* wolframite-type NiMoO4 [P2/c], Se substituting for Mo, 1 in 4: r2SCAN meta-GGA (remark: not the ground state) lattice constant a 4.549 Å, lattice constant b 5.598 Å, lattice constant c 4.839 Å, mean distance from the doped site to its 6 nearest neighbours 1.839 Å, change in volume per atom -2.069 %
* NbIrCo [P6_3/mmc, no. 194]: r2SCAN meta-GGA lattice constant a 4.233 Å, lattice constant c 5.348 Å, density 13.77 g/cm³, mean distance to the nearest neighbour 2.521 Å, shortest distance between two atoms 2.444 Å
* rock-salt TaC [Fm-3m, no. 225]: r2SCAN meta-GGA lattice constant a 4.469 Å, density 14.36 g/cm³, mean distance to the nearest neighbour 2.234 Å, mean distance from Ta to its 6 nearest neighbours 2.234 Å; vs measured: a = 4.45 Å, density = 14.4 g/cm³ (cubic, theoretical)
* Cs2ThH2S4 [P-1, no. 2], Br substituting for S (next to 2 Th), 1 out of 16: r2SCAN meta-GGA lattice constant a 4.146 Å, lattice constant b 7.717 Å, lattice constant c 9.229 Å, mean distance from the doped site to its 2 nearest neighbours 3.063 Å, change in volume per atom 0.438 %
* Ni9ZnGa2 [P4/mmm, no. 123]: r2SCAN meta-GGA lattice constant a 3.539 Å, lattice constant c 10.60 Å
* tetragonal PtS, Sc substituting for Pt, 1 out of 16: r2SCAN meta-GGA lattice constant a 3.504 Å, lattice constant c 6.163 Å, mean distance from the doped site to its 4 nearest neighbours 2.533 Å, change in volume per atom 1.351 %
* MnSb2O6 [P-31m], Bi substituting for Sb, 8.33% Bi: HSE06 hybrid DFT lattice constant a 5.225 Å, lattice constant c 4.685 Å, mean distance from the doped site to its 6 nearest neighbours 2.080 Å, change in volume per atom 0.763 %
* HfNb2B4 [Immm, no. 71]: r2SCAN meta-GGA lattice constant a 3.159 Å, lattice constant b 3.358 Å, lattice constant c 14.17 Å, density 9.006 g/cm³, mean distance to the nearest neighbour 2.093 Å, mean distance from Hf to its 12 nearest neighbours 2.495 Å
* HfAuAl [F-43m, no. 216], Ga substituting for Al, 1 out of 16: r2SCAN meta-GGA lattice constant a 6.248 Å, mean distance from the doped site to its 4 nearest neighbours 2.736 Å, change in volume per atom -0.076 %
* V2MoPd [P4/nmm, no. 129]: r2SCAN meta-GGA lattice constant a 3.059 Å, lattice constant c 12.19 Å, density 8.858 g/cm³, mean distance to the nearest neighbour 2.608 Å, mean distance from V to its 14 nearest neighbours 2.812 Å
* α-PbO2 [Pbcn, no. 60], Mg substituting for Pb, with 25% magnesium: r2SCAN meta-GGA lattice constant a 4.668 Å, lattice constant b 6.160 Å, lattice constant c 5.519 Å, mean distance from the doped site to its 6 nearest neighbours 2.088 Å, change in volume per atom -4.011 %
* Ba3V2O8 [R-3m, no. 166], Er substituting for vanadium, 1 out of 8: GGA-PBEsol lattice constant a 5.752 Å, lattice constant c 21.21 Å, mean distance from the doped site to its 4 nearest neighbours 2.012 Å, change in volume per atom 1.478 %
* MoReS3Te [Pm]: r²SCAN+D3(BJ) lattice constant a 5.594 Å, lattice constant b 3.220 Å, lattice constant c 6.742 Å, β of the conventional cell 104.2 °
* GaAl2P3 [P2_1, no. 4], Pb substituting for Ga, 1 out of 4: r2SCAN meta-GGA lattice constant a 3.912 Å, lattice constant b 6.399 Å, lattice constant c 10.33 Å, mean distance from the doped site to its 4 nearest neighbours 2.650 Å, change in volume per atom 3.504 %
* Zn17CdSe18 [Cm, no. 8]: HSE06 hybrid DFT lattice constant a 7.009 Å, lattice constant b 12.14 Å, lattice constant c 19.99 Å
* SnZrS3 [Pnma]: r2SCAN meta-GGA lattice constant a 9.468 Å, lattice constant b 3.744 Å, lattice constant c 14.09 Å; vs measured: a = 9.188, b = 3.717, c = 13.839 Å (diffraction, on the paper's own axes)
* PdCu4 [P4_2/m, no. 84]: r2SCAN meta-GGA lattice constant a 5.821 Å, lattice constant c 7.241 Å; vs measured: a = 5.826, c = 7.328 Å (diffraction)
* Au3O2 [R-3m, no. 166]: r2SCAN meta-GGA lattice constant a 6.580 Å, lattice constant c 6.602 Å, density 12.53 g/cm³, mean distance to the nearest neighbour 2.025 Å, mean distance from Au to its 2 nearest neighbours 2.025 Å
* chalcopyrite CdSnAs2 [I-42d], Mo substituting for Cd, 1 in 8: r2SCAN meta-GGA lattice constant a 6.106 Å, lattice constant c 12.08 Å, mean distance from the doped site to its 4 nearest neighbours 2.441 Å, change in volume per atom -0.848 %
* Na2PbI4 [Cmmm, no. 65], Sb substituting for Pb, 1 out of 4: r2SCAN meta-GGA lattice constant a 9.175 Å, lattice constant c 4.595 Å, mean distance from the doped site to its 6 nearest neighbours 3.233 Å, change in volume per atom -0.359 %
* Ba3Au4Cu2 [C2/m]: r2SCAN meta-GGA lattice constant a 11.87 Å, lattice constant b 4.643 Å, lattice constant c 9.170 Å, density 9.014 g/cm³, mean distance to the nearest neighbour 2.853 Å, β of the conventional cell 104.6 °
* CsRbNa2S2 [P4mm, no. 99]: HSE06 hybrid DFT lattice constant a 4.758 Å, lattice constant c 7.760 Å, density 3.104 g/cm³, mean distance to the nearest neighbour 3.058 Å, mean distance from S to its 4 nearest neighbours 2.834 Å
* SrBiNO5 [P1], Sb substituting for Bi, 1 in 4: HSE06 hybrid DFT lattice constant a 5.651 Å, lattice constant b 5.822 Å, lattice constant c 7.865 Å, mean distance from the doped site to its 4 nearest neighbours 2.078 Å, change in volume per atom -0.953 %
* Pd3Au8 [C2/m, no. 12], Ag substituting for Au (site 3 of 4), 1 out of 24: r2SCAN meta-GGA lattice constant a 9.043 Å, lattice constant b 4.097 Å, lattice constant c 10.29 Å, mean distance from the doped site to its 12 nearest neighbours 2.865 Å, change in volume per atom -0.045 %